First-principles data

PET-OMAD-S (machine-learned potential) gives orthorhombic HfO2 (space group #29) ((001) plane strained biaxially by -1.5%) an E_strain of 7.500 meV/atom and a half-trace of the in-plane stress tensor (compression negative) of -7.493 GPa.
MEAM (force field) gives Mg (space group Fm-3m) an atomic volume of 23 Å³/atom. In experiments on Mg (P63/mmc), the volume is 23.24 Å³/atom (diffraction).
LDA predicts that a sheet of ZnSnS2 has an enthalpy of formation of -0.5 eV atom⁻¹.
PBE+D4 gives rhombohedral ordered CdS0.6Se0.4 (space group #160) (uniaxial [0001] strain of -0.75%) a harmonic average of the effective mass of holes over crystal directions of 0.274 m0, an E_strain of 0.303 meV/atom and a uniaxial tensile stress (negative in compression) of -0.444 GPa.
PBEsol gives trigonal Ba3SrTa2O9 (space group #164) an atomic volume of 15 Å³/atom. Measurements on Ba3SrTa2O9 (P63/mmc) find a volume of 16.34 Å³/atom (diffraction).
PBEsol gives ReO3-type AlF3 (uniaxial [001] strain of -1.5%) a ρ_calc of 3.004 g/cm^3, a mean nearest-neighbour distance of 1.792 angstrom, a minimum distance from F to its nearest neighbors of 1.777 angstrom, a longest F bond length in the first coordination shell of 1.807 angstrom and a mean lateral strain ε_lat of 0.173 %. In experiments on unstrained AlF3 (R-3c), the density is 3.197 g/cm³ (293 K).
PET-OMat-S (machine-learned potential) gives PtPdGeSi (space group P21) an enthalpy of formation of -0.4 eV atom⁻¹.
CHGNet 0.3.0 (machine-learned potential) gives trigonal ordered Si0.25Ge0.75 (space group #156) ((0001)-plane biaxial strain: +3%, cell clamped out of plane) an E_strain of 13.49 meV/atom and a half-trace of the in-plane stress tensor (compression negative) of 3.075 GPa.
EAM (force field) predicts that monoclinic ordered W0.375Mo0.625 (space group #12) has a GH of 136.4 GPa and a modulus of elasticity (Hill average) of 354.0 GPa.
PET-MAD-S 1.6 (machine-learned potential) predicts that defect chalcopyrite ZnIn2Te4 ((001) plane strained biaxially by +1.6%) has an atomic volume of 35 Å³/atom.
LDA (VWN)+SOC predicts that CuAu-type LiBi (uniaxial [100] strain of +2.4%) has an electronic density of states near the Fermi level (within about 0.2 eV) of 0.329 states/eV per atom and an average vF of 11.22 10⁵ m/s.
PBE predicts that ZrSi2O6 (space group C222) (remark: doubtful) has a harmonic average of the effective mass of holes over crystal directions of 2.014 m0.
rev-vdW-DF2 gives SnZnO2 (space group Pm) (at 1.5 GPa) a lattice parameter a of 4.380 angstrom, a unit cell dimension b of 3.303 angstrom, a c lattice constant of 5.191 angstrom, a ρ_calc of 5.223 g/cm^3 and a mean nearest-neighbour distance of 1.958 angstrom.
GFN1-xTB (tight binding) gives anatase (TiO2) (+3% shear, axes [100] and [001]) a theoretical band gap of 1.7 eV. When unstrained TiO2 (anatase, I41/amd) is measured, the band gap is 3.15 eV.
r2SCAN gives orthorhombic InNa3Se2 (space group #47) (under 2 GPa) a lattice parameter a of 3.988 angstrom, a c lattice constant of 8.163 angstrom and a longest Se bond length in the first coordination shell of 2.894 angstrom.
PBE+D3(BJ) predicts that orthorhombic TaIrS4 (space group #31) has an atomic volume of 19 Å³/atom.